{"compound": "hexagonal O3W", "space_group": "No. 191", "method": "GW (G₀W₀@PBE)", "calculated smallest valence-to-conduction band gap at the same k-point [eV]": 1.960, "experimental value": "O3W (P21/c): smallest direct gap 3.5 eV (direct optical gap, photoelectrochemical)"}
{"compound": "AuCuO2Tl2", "space_group": "No. 12", "method": "r2SCAN meta-GGA", "bulk modulus B_0 [GPa]": 22}
{"compound": "HfVAlC", "space_group": "P3m1", "system": "P3m1 order with 50% unlike pairs", "method": "GGA-PBE", "density ρ [g cm⁻³]": 7.767, "avg. NN distance r_NN [Å]": 2.303, "a-axis length [Å]": 3.090, "lattice constant c [Å]": 27.75}
{"compound": "Al2LaLuO6", "space_group": "No. 121", "system": "(100) in-plane biaxial strain of +1.2%", "method": "PET-OMat-S (machine-learned potential)", "strain energy per atom [meV atom⁻¹]": 3.755, "mean biaxial stress (tension positive) [GPa]": 4.649}
{"compound": "Al3Ba2EuGa2", "space_group": "No. 194", "method": "PBE+U", "a-axis length [Å]": 5.872, "lattice constant c [Å]": 14.81}
{"compound": "C2GeTi3", "space_group": "No. 194", "system": "(0001) in-plane biaxial strain of +0.8%", "method": "GGA-PBEsol", "relative change in the (0001) interplanar spacing [%]": -0.462}
{"compound": "Al2InN4Sc", "space_group": "No. 156", "system": "at the lattice parameters of InGaAl2N4", "method": "r2SCAN meta-GGA", "calculated energy gap [eV]": 2.12}
{"compound": "La4Rh3", "space_group": "No. 220", "system": "(110) in-plane biaxial strain of +1.5%", "method": "r2SCAN meta-GGA", "atomic volume [Å^3/atom]": 26.2, "experimental value": "unstrained La4Rh3 (I-43d): volume 25.70 Å³/atom (diffraction)"}
{"compound": "Ag3Sn4", "space_group": "No. 38", "system": "at the lattice parameters of Ag3In4", "method": "GGA-PBEsol", "density of states within about 0.2 eV of the Fermi energy [states/eV per atom]": 0.418}
{"compound": "GeP4Si2", "space_group": "No. 11", "system": "uniaxial strain ε = +4.5% along [001]", "method": "r2SCAN meta-GGA", "atomic volume [Å^3/atom]": 22.4}
{"compound": "SnPbSeTe", "space_group": "Pmn21", "method": "HSE06@PBE", "calculated smallest valence-to-conduction band gap at the same k-point [eV]": 0.864}
{"compound": "AgAlMo2O8", "space_group": "P2", "system": "-4.5% biaxial strain in the (001) plane, other dimensions held", "method": "GGA-PBE", "strain energy per atom [meV atom⁻¹]": 47.48, "mean biaxial stress (tension positive) [GPa]": -16.43}
{"compound": "InTe", "system": "sheet", "method": "GGA-PBEsol", "VBM depth below vacuum [eV]": 5.49}
{"compound": "CoNi4Si10", "space_group": "R-3m", "system": "-2% uniaxial strain along [0001]", "method": "GGA-PBE", "calculated energy gap [eV]": 0.00}
{"compound": "MoNbSi6W", "space_group": "No. 42", "system": "(001) in-plane biaxial strain of +1.2%", "method": "GGA-PBE", "atomic volume [Å^3/atom]": 14.3}
{"compound": "CInNb2 MAX phase", "method": "WC", "density of states within about 0.2 eV of the Fermi energy [states/eV per atom]": 0.455}